TiPdPtIn (F-43m); r2SCAN meta-GGA; cell volume per atom 16.5 Å³ per atom
MgLa2GeO6 (C2/m); r2SCAN meta-GGA; cell volume per atom 11.7 Å³ per atom
ZnGeO3 (Amm2); MACE-MPA-0+D3(BJ) (machine-learned potential); cell volume per atom 14.6 Å³ per atom
LuScZnIn (I4/mmm), -1.5% biaxial strain in the (110) plane; SG4; cell volume per atom 20.8 Å³ per atom
NbSi2C3 (I-4m2); optB88-vdW; cell volume per atom 11.9 Å³ per atom
CoNiCuSn2 (P3m1), +1% biaxial strain in the (11-20) plane; vdW-DF-cx; cell volume per atom 16.0 Å³ per atom
Si7C (P-4m2); MS1; cell volume per atom 17.5 Å³ per atom
CuAl (P4/mmm); DFT (PBEsol); cell volume per atom 13.0 Å³ per atom [measured: CuAl (C2/m): volume 14.03 Å³/atom (diffraction)]
BaSnS2 (Pm); PBEsol+D3; cell volume per atom 26.5 Å³ per atom [measured: BaSnS2 (P21/c): volume 28.57 Å³/atom (diffraction)]
CdAlSbSe (R3m); r²SCAN-L; cell volume per atom 29.1 Å³ per atom
PtAs2 (Pa-3); DFT-LDA; cell volume per atom 17.5 Å³ per atom [measured: volume 17.70 Å³/atom (diffraction)]
AlAsO4 (P21); MACE-MPA-0 (machine-learned potential); cell volume per atom 17.8 Å³ per atom [measured: AlAsO4 (P3121): volume 13.66 Å³/atom (diffraction)]
LaInSi2 (P-3m1), -4.5% biaxial strain in the (11-20) plane; r²SCAN+SOC; cell volume per atom 22.7 Å³ per atom
InGaAsSb (P4mm), +1.5% biaxial strain in the (001) plane; DFT-LDA; cell volume per atom 25.1 Å³ per atom
Gd2Ni2Si5Ge (Amm2); HSE06 hybrid DFT; cell volume per atom 16.2 Å³ per atom
SrCu2Te2 (I4/mmm), -1.2% uniaxial strain along [100]; DFT (PBEsol); cell volume per atom 23.3 Å³ per atom
CoAuCu (P3m1), +3% biaxial strain in the (11-20) plane; HSE06 hybrid DFT; cell volume per atom 14.9 Å³ per atom
ScAgPtZn (F-43m); r2SCAN meta-GGA; cell volume per atom 16.5 Å³ per atom
Ca2LaTaO6 (R-3); r2SCAN meta-GGA; cell volume per atom 14.5 Å³ per atom
Cd2Hg2ZnSe5 (R3m); PET-OMat-S (machine-learned potential); cell volume per atom 29.0 Å³ per atom
InGaB2N4 (Amm2), +2.4% uniaxial strain along [010]; r2SCAN meta-GGA; cell volume per atom 9.4 Å³ per atom
Te (P3_121); DFT (PBEsol) (remark: doubtful: it relaxed to a cell whose proportions differ from the given one's by over 8%); cell volume per atom 32.1 Å³ per atom [measured: volume 33.77 Å³/atom (diffraction)]
Li5NBr2 (Immm), at 12 GPa; MACE-MPA-0 (machine-learned potential); cell volume per atom 13.1 Å³ per atom
Ge3Sn (P3m1); GFN1-xTB (tight binding); cell volume per atom 26.3 Å³ per atom